compound & space group & case & theory & remark & result & observed \\
\hline
AlB2-type TaB₂ & - & - & LDA & - & D(E) averaged from about 0.2 eV below to about 0.2 eV above E_F 0.307 states/eV per atom; mean carrier speed at the Fermi energy 9.223 10⁵ m/s & - \\
ordered Ba₀.₅Sr₀.₅TiO₃ & Amm2 & - & PBE & - & lattice parameter along the a axis 7.918 Å; b lattice parameter 5.692 Å; c lattice constant 5.727 Å; ρ_calc 5.362 g cm⁻³; avg. NN distance r_NN 2.062 Å; shortest Ba–X distance (X in the first shell) 2.777 Å & - \\
CoS & P63/mmc & at 7.5 GPa & PET-OMat-S (machine-learned potential) & - & volume 12.0 Å³ per atom & CoS (P63/mmc) at ambient pressure: volume = 12.66 Å³/atom (diffraction) \\
NaMg4LaBi4 & P2/m & - & PBEsol+D3(BJ) & - & electron effective mass 0.20 mₑ & - \\
La₂MgIn₉ & P-3m1 & (0001) biaxial strain, ε = -3% & PET-OMat-S (machine-learned potential) & - & ΔE vs. the undeformed cell 14.05 meV/atom; average in-plane normal stress (+ tensile, − compressive) -3.124 GPa & - \\
Sn₅Si₇ & P3m1 & (10-10) biaxial strain, ε = -0.8% & LDA & - & ΔE vs. the undeformed cell 1.484 meV/atom; average in-plane normal stress (+ tensile, − compressive) -1.111 GPa & - \\
YSc₂Al₃N₆ & Amm2 & - & PBE & - & calculated smallest direct gap 1.047 eV & - \\
LiAg₅Pb₂ & Pm & - & PBEsol & - & ρ_calc 10.64 g cm⁻³; avg. NN distance r_NN 2.880 Å; lattice parameter along the a axis 5.246 Å; b lattice parameter 4.790 Å; c lattice constant 5.967 Å; β (conventional cell) 90.92 deg & - \\
RbTl₂CrF₆ & Fm-3m & - & PBE+U & - & max. atomic spin moment m_s 2.910 Bohr magnetons & - \\
CuAlO₂ & R3m & - & r2SCAN & doubtful: it includes the strain energy of another functional's geometry & formation energy -1.81 eV per atom & - \\
Ca₄SnPbO₈ & P2/m & (100) biaxial strain, ε = -3% & mBJ & doubtful & hole conductivity effective mass (directional harmonic mean) 2.463 mₑ & - \\
RbZn₄As₃ & P4/mmm & - & PET-OMAD-S (machine-learned potential) & - & elastic constant C44 13.91 GPa; ν (Hill average) 0.291; longitudinal sound velocity v_l (polycrystalline) 3.315 km s⁻¹; speed of sound (shear waves, polycrystal) 1.800 km s⁻¹; Debye temperature from elastic constants 214.2 K & - \\
cubic AlN & F-43m & - & rSCAN & - & volume 10.4 Å³ per atom & AlN (P63mc): volume = 10.43 Å³/atom (diffraction) \\
zinc blende GaSb & - & - & HSE06 & - & calculated smallest direct gap 0.262 eV & band gap = 0.72 eV (zinc blende, 300 K, optical absorption) \\
InB₅N₂Sb₄ & P3m1 & - & r2SCAN & - & D(E) averaged from about 0.4 eV below to about 0.4 eV above E_F 0.123 states/eV per atom & - \\
cubic perovskite CaMnO₃ & - & - & PW91 & not the ground state & calculated energy band gap 0.00 eV & CaMnO3 (Pnma): optical gap = 1.55 eV (at room temperature, from the onset of optical conductivity) \\
ordered Sn₀.₂Si₀.₈C & I-4m2 & (001) biaxial strain, ε = +1.5% & GW (G₀W₀@PBE) & - & calculated energy band gap 1.88 eV & - \\
GaAlNP & R3m & - & PBEsol & - & polycrystalline shear modulus in the Voigt-Reuss-Hill approximation 59.16 GPa; aggregate Young's modulus Y (VRH) 151.7 GPa; elastic constant C11 198.7 GPa; elastic constant C12 65.91 GPa; elastic constant C13 66.41 GPa; elastic constant C33 255.2 GPa & - \\
Sc2InGaO6 & R3 & +3% uniaxial strain along [1-100] & r²SCAN+D3(BJ) & - & lowest zone-centre optic mode frequency (negative when imaginary) 152.3 cm⁻¹; orientationally averaged electronic relative permittivity ε_r,∞ 4.340; directionally averaged long-wavelength refractive index 2.083 & - \\
Bi2GaTlO6 & P-6m2 & - & PBEsol & - & ρ_calc 8.825 g cm⁻³; avg. NN distance r_NN 2.119 Å; lattice parameter along the a axis 3.747 Å; c lattice constant 12.19 Å; average Tl-site bond length (2 nearest neighbors) 2.163 Å & - \\
CoCu & P-3m1 & - & PBE & - & ρ_calc 8.906 g cm⁻³; avg. NN distance r_NN 2.466 Å; lattice parameter along the a axis 2.515 Å; c lattice constant 16.67 Å & - \\
Sn2WCrS8 & - & sheet, +1.5% biaxial strain in its plane & r2SCAN & doubtful: the average over energy may be far from the value at the Fermi level itself, and can even change the other way & D(E) averaged from about 0.2 eV below to about 0.2 eV above E_F 0.365 states/eV per atom & - \\
Zn3InAlO6 & R3m & -2.4% uniaxial strain along [1-100] & PBEsol & - & volume 11.4 Å³ per atom & - \\
Sr3MgNb2O9 & P-3m1 & - & LDA & - & calculated energy band gap 2.64 eV & - \\
TaVO₅ & Pm & - & LDA & - & volume 11.7 Å³ per atom & TaVO5 (Pnma): volume = 16.19 Å³/atom (diffraction) \\
ordered Sn₀.₅Ge₀.₅S & Pmn2₁ & [001], [100] shear strain component = +5.4% & rev-vdW-DF2 & - & avg. NN distance r_NN 2.550 Å; shortest Sn–X distance (X in the first shell) 2.650 Å; longest Sn–X distance (X = first-shell neighbor) 2.676 Å & - \\
LuAl₃O₆ & R3 & -0.8% [1-100] uniaxial strain & HSEsol & - & calculated energy band gap 6.64 eV & - \\
YGa₂Al₃N₆ & P3m1 & - & PBE & - & volume 12.2 Å³ per atom & - \\
ordered SnWSe₂.₅Te₁.₅ & P3m1 & - & rev-vdW-DF2 & - & D(E) averaged from about 0.4 eV below to about 0.4 eV above E_F 0.326 states/eV per atom & - \\
Mg₂ZnO₃ & P-6m2 & - & PBE0 & - & calculated smallest direct gap 4.920 eV & - \\
ordered Co₂Si₀.₂₅Ge₀.₇₅ & Imm2 & under an applied pressure of 8 GPa & PBEsol & - & lattice parameter along the a axis 3.886 Å; b lattice parameter 9.690 Å; c lattice constant 6.730 Å; ρ_calc 9.400 g cm⁻³; avg. NN distance r_NN 2.292 Å; shortest Ge–X distance (X in the first shell) 2.244 Å & - \\
Pd2Si & Pnnm & - & PBEsol & - & volume 14.5 Å³ per atom & Pd2Si (P-62m): volume = 13.94 Å³/atom (diffraction) \\